Simulation summary

MgO (space group P4₂/mnm)
functional: PBEsol
stiffness matrix element C33: 205.3 GPa
stiffness matrix element C44: 44.47 GPa
Poisson's ratio (Voigt–Reuss–Hill average): 0.352
experimental value: MgO (Fm-3m): Poisson's ratio 0.18 (295 K, Voigt-Reuss-Hill average of measured elastic constants)

YNaF₄ (space group R3̄m), uniaxial [0001] strain of +1.5%
functional: PBE
average lateral strain: -0.207 %

15R-SiC (space group R3m)
functional: SevenNet-0 (machine-learned potential)
volume per atom: 11 Å³ per atom
experimental value: SiC (P3m1): volume 10.34 Å³/atom (diffraction)

TiFeLa₂O₆ (space group P4/mmm)
functional: CHGNet 0.3.0 (machine-learned potential)
volume per atom: 12 Å³ per atom

Mn₂ScInO₆ (space group P3̄m1), -3.6% equibiaxial strain in (0001)
functional: PET-OMat-S (machine-learned potential)
volume per atom: 11 Å³ per atom

In₃Na (space group Pm3̄m)
functional: PET-MAD-S 1.6 (machine-learned potential)
longitudinal sound velocity v_l (polycrystalline): 2.896 km/s
speed of sound (shear waves, polycrystal): 1.534 km/s
θ_D from elastic constants: 174.3 K

chalcopyrite ZnGeAs2 (space group I-42d), -3% uniaxial strain along [001], other dimensions held
functional: CHGNet 0.3.0 (machine-learned potential)
remark: without LO-TO splitting
top zone-centre optical mode: 169 1/cm
experimental value: unstrained ZnGeAs2 (I-42d): highest zone-centre phonon 276 cm⁻¹ (room-temperature micro-Raman)

ordered Hf₀.₂₅Ti₀.₇₅N (space group P4/mmm)
functional: PBEsol
electronic density of states near the Fermi level (within about 0.2 eV): 0.415 states/eV per atom

Al₂Ga₃N₃Sb₂ (space group R3m)
functional: PBE
electronic density of states near the Fermi level (within about 0.2 eV): 0.202 states/eV per atom

Mg2Zn5O7 (space group R3m)
functional: rigid-ion Morse (force field)
Voigt–Reuss–Hill shear modulus: 35.48 GPa
Young's modulus (Voigt–Reuss–Hill average): 98.25 GPa
stiffness matrix element C11: 212.4 GPa
stiffness matrix element C12: 115.7 GPa
stiffness matrix element C13: 98.16 GPa
stiffness matrix element C33: 229.7 GPa

alpha-GeTe, uniaxial [112̄0] strain of +1%
functional: SCAN
theoretical minimum direct energy gap: 0.487 eV

galena (PbS) (space group Fm-3m)
functional: PBEsol
K_0: 60 GPa
experimental value: bulk modulus 59.3 GPa (galena, single crystal, 298 K, from single-crystal elastic constants)

In2Ga2SeTe3 (space group Pmm2), +4.5% shear strain between [001] and [100]
functional: PBE
electronic density of states near the Fermi level (within about 0.2 eV): 0.425 states/eV per atom

BP, 2D sheet
functional: LDA
frequency of the lowest Γ-point optical mode (negative values denote imaginary frequencies): 315.6 1/cm

Cd₂SrAs₂ (space group P3̄m1), +2.4% (0001) biaxial strain, out-of-plane dimension fixed
functional: PBEsol
frequency of the lowest Γ-point optical mode (negative values denote imaginary frequencies): 56.17 1/cm

ScTaInC (space group P63mc)
functional: PBEsol
volume per atom: 16 Å³ per atom

SrPI (space group I4mm)
functional: MACE-MPA-0 (machine-learned potential)
E_form: -0.8 eV per atom

MgB₂H₈ (space group P4₂nm), +1% equibiaxial strain in (100)
functional: MACE-MPA-0 (machine-learned potential)
volume per atom: 9 Å³ per atom

H2CdO2 (space group P3m1)
functional: r2SCAN+D4
volume per atom: 10 Å³ per atom
experimental value: H2CdO2 (Cm): volume 9.85 Å³/atom (diffraction)

ZB InP, +0.5% equibiaxial strain in (001)
functional: HSE06
theoretical band-gap energy: 1.0 eV
experimental value: unstrained InP (zinc blende, F-43m): band gap 1.34 eV (300 K)

Cd2SnSiN4 (space group Pc), +3% shear strain between [010] and [001]
functional: PBE
effective mass of electrons: 0.13 mₑ

ordered In₀.₇₅Ga₀.₂₅Se₀.₇₅S₀.₂₅ (space group P3m1), -1.2% equibiaxial strain in (0001)
functional: PET-OMAD-S+D3(BJ) (machine-learned potential)
total energy per atom referenced to zero strain: 2.201 meV atom⁻¹
average in-plane stress (tensile positive): -1.175 GPa

ordered Ni₂Ge₀.₇₅Si₀.₂₅ (space group Pmm2), uniaxial [010] strain of +1.5%
functional: LDA
theoretical band-gap energy: 0.0 eV

β-tridymite SiO₂
functional: rigid-ion Morse (force field)
volume per atom: 17 Å³ per atom
experimental value: volume 15.23 Å³/atom (diffraction)